DFT results

orthorhombic Sr4PdPb (No. 31) by PET-OMat-S (machine-learned potential) -> volume 37.4 Å³ per atom
monoclinic Sb2S3 (antimony trisulfide) (No. 12) by MACE-MPA-0+D3(BJ) (machine-learned potential) -> volume 24.4 Å³ per atom [experiment: Sb2S3 (Pnma): volume = 24.16 Å³/atom (diffraction)]
tetragonal ordered Ti0.5Zr0.5C (No. 123) by GGA-PBE -> volume 11.7 Å³ per atom
zinc-blende InAs (F-43m) by PET-MAD-S 1.6 (machine-learned potential) -> volume 28.4 Å³ per atom [experiment: volume = 27.79 Å³/atom (diffraction)]
ZrTaNbMo3C6 (Pm) by MACE-MPA-0 (machine-learned potential) -> volume 11.2 Å³ per atom
Bi4S3Te3 (Cm) by DFT-LDA -> volume 28.5 Å³ per atom
tetragonal Ba6GaBiO2 (No. 123) by GGA-PBE -> volume 32.8 Å³ per atom
trigonal MgZn2O3 (No. 156) by MACE-MPA-0 (machine-learned potential) -> volume 12.4 Å³ per atom